Computed values

Compound & Symmetry & System & Theory & Remark & Top optical phonon [cm⁻¹] & measured \\
\hline
Mg6CuO7 & R-3m & - & MACE-MPA-0 (machine-learned potential) & without LO-TO splitting & 639 & - \\
YSc2N3 & C2/m & - & r²SCAN & without LO-TO splitting & 625 & - \\
Ca2ZrTiO6 & P4mm & - & rigid-ion Morse (force field) & doubtful: it relaxed to a cell whose proportions differ from the given one's by over 8%; without LO-TO splitting & 1045 & - \\
C11b niobium disilicide & - & - & PBEsol & without LO-TO splitting & 331 & - \\
Ge3Si3N8 & R-3m & - & SevenNet-0 (machine-learned potential) & without LO-TO splitting & 900 & - \\
NaCl-type lanthanum monoarsenide & - & - & PBE & without LO-TO splitting & 121 & - \\
Mo2S3Te & P3m1 & - & PET-OMat-S+D3(BJ) (machine-learned potential) & without LO-TO splitting & 448 & - \\
SrAl4 & I4/mmm & +3% uniaxial strain along [001], other dimensions held & PET-MAD-S 1.6 (machine-learned potential) & without LO-TO splitting & 326 & - \\
CuGaO2 (copper(I) gallium oxide) & R-3m & on the lattice of CuAlO2 & PBEsol & without LO-TO splitting & 791 & unstrained CuGaO2 (rhombohedral delafossite, R-3m): highest zone-centre phonon 729 cm⁻¹ (Raman spectroscopy) \\
GaP & - & sheet, on the lattice of GaAs & PBE & without LO-TO splitting & 343 & - \\
BiTeI (bismuth tellurium iodide) & - & two-dimensional structure, +1% biaxial strain in its plane & r²SCAN & without LO-TO splitting & 151 & - \\
awaruite (Ni3Fe) & - & at 7.5 GPa & MACE-MPA-0 (machine-learned potential) & without LO-TO splitting & 293 & - \\
Sb2Te3 (diantimony tritelluride) & - & two-dimensional structure & PBE+D3(BJ) & without LO-TO splitting & 181 & - \\
Ga4Al2SbAs5 & P3m1 & - & GFN1-xTB (tight binding) & without LO-TO splitting & 334 & - \\
Al2SeS & - & two-dimensional structure, on the lattice of Ga2SeS & CHGNet 0.3.0 (machine-learned potential) & without LO-TO splitting & 445 & - \\
trigonal tellurium & P3_121 & - & revPBE+D3(BJ) & without LO-TO splitting & 128 & highest zone-centre phonon 141.2 cm⁻¹ (powder, Raman) \\